{"formula": "InSb2Se", "case": "sheet, two layers, turned 180°, Sb over Se", "xc": "HSE06+D3(BJ)", "remark": "doubtful", "WF [eV]": 5.3}
{"formula": "Ti₂Si", "sg": "P4/nmm, #129", "xc": "hybrid DFT (HSE06)", "formation energy [eV/atom]": -0.7}
{"formula": "NaCl-type magnesium selenide", "xc": "HISS", "calculated bandgap [eV]": 3.1, "measured": "MgSe (zinc blende, F-43m): band gap 4.05 eV (300 K)"}
{"formula": "Ta₄CuGa", "sg": "I422, #97", "xc": "DFT (r2SCAN)", "volume [Å3/atom]": 16}
{"formula": "ZrTiMn4", "sg": "F-43m", "xc": "PET-OMat-S (machine-learned potential)", "volume [Å3/atom]": 14}
{"formula": "InCrFBrCl", "sg": "Pmmm, #47", "case": "1/1 SL", "xc": "CHGNet 0.3.0 (machine-learned potential)", "remark": "doubtful: it relaxed to a cell whose proportions differ from the given one's by over 8%", "compression modulus [GPa]": 28}
{"formula": "rock-salt indium monoselenide", "xc": "DFT (r2SCAN)", "volume [Å3/atom]": 25}
{"formula": "USTe", "sg": "P4/nmm, #129", "xc": "DFT (r2SCAN)", "net magnetic moment μ [μB per atom]": 0.7, "measured": "USTe (Pnma): saturation moment per atom 0.5167 μB (magnetisation)"}
{"formula": "Ba4AgAuO4F2", "sg": "C2/m", "xc": "DFT-PBEsol", "formation energy [eV/atom]": -2.3}
{"formula": "MnNiSe2", "sg": "P-4m2", "xc": "RPA@r²SCAN", "formation energy [eV/atom]": -0.3}
{"formula": "NbVRe₂B₄", "sg": "Amm2, #38", "xc": "r²SCAN-L", "near-Fermi-level density of states (DOS, window half-width ≈ 0.4 eV) [states/eV per atom]": 0.432}
{"formula": "Hf₂Fe₃As₂", "sg": "R3m, #160", "xc": "DFT-PBEsol", "remark": "doubtful", "me* [m0]": 2.50}
{"formula": "davemaoite (calcium metasilicate)", "sg": "Pm3̄m, #221", "xc": "DFT (r2SCAN)", "volume [Å3/atom]": 9, "measured": "CaSiO3 (P-1): volume 13.23 Å³/atom (diffraction)"}
{"formula": "HfFeIrAl", "sg": "F-43m", "xc": "LAK", "remark": "doubtful", "me* [m0]": 0.63}
{"formula": "MnPtSe₂S₂", "sg": "Cm, #8", "case": "1/1 SL", "xc": "rev-vdW-DF2", "net magnetic moment μ [μB per atom]": 0.5}
{"formula": "Ga2PSb", "sg": "C2/m", "xc": "DFT-PBEsol", "near-Fermi-level density of states (DOS, window half-width ≈ 0.4 eV) [states/eV per atom]": 0.408}